First-principles data

According to HSE06@PBE, spinel Sn3N4 in Fd-3m has a theoretical band gap of 1.55 eV. In experiments on it, the band gap is 1.55 eV (γ, spinel).

According to optB88-vdW, ordered Hf0.75Zr0.25O2 in Amm2 has a theoretical band gap of 4.39 eV.

According to HSE06@PBE, ordered In0.5Ga0.5P0.5As0.5 in R3m has a theoretical band gap of 0.74 eV.

At the GGA-PBE level, Rb3Ge3Br2ClI6 in Cm (+1.5% biaxial strain in the (001) plane, other dimensions held) shows a theoretical band gap of 0.48 eV.

According to r2SCAN+SOC, TaN in P63mc has a theoretical band gap of 0.00 eV. In experiments on TaN (ε, hexagonal, P-62m), the band gap is 0 eV (a metal, no gap).

According to HSEsol, VFe2Al in I4/mmm (on the lattice of MnFe2Al) has a theoretical band gap of 1.07 eV.

At the GGA-PBE level, HfCoPt2Si4 in Pm shows a theoretical band gap of 0.00 eV.

At the PBE+D3(BJ) level, TaWS4 in P-6m2 (-1% biaxial strain in the (0001) plane) shows a theoretical band gap of 0.00 eV.

At the optB88-vdW level, NbN in I41md shows a theoretical band gap of 0.28 eV. Experiment gives NbN (phase not stated) a band gap of 0 eV (a metal, no gap).

At the LDA level, HfNiSi2 in Pmm2 shows a theoretical band gap of 0.00 eV.

At the GGA-PBEsol level, SrZrO3 in R3m shows a theoretical band gap of 3.46 eV.

At the GW (G0W0@LDA) level, B2 AgCl shows a theoretical band gap of 1.93 eV. When AgCl (Fm-3m) is measured, the band gap is 3.0 eV.

At the GGA-PBEsol level, MnFe3 in Pmm2 (+1.6% biaxial strain in the (010) plane, other dimensions held) shows a theoretical band gap of 0.00 eV.

According to GGA-PBE, HfTiBr5Cl3 in P1 (+1.5% biaxial strain in the (001) plane) has a theoretical band gap of 1.63 eV.

At the GGA-PBEsol level, an atomically thin sheet of BAs shows a theoretical band gap of 0.75 eV.

At the HSEsol level, Ga2ScBN4 in Cm shows a theoretical band gap of 3.29 eV.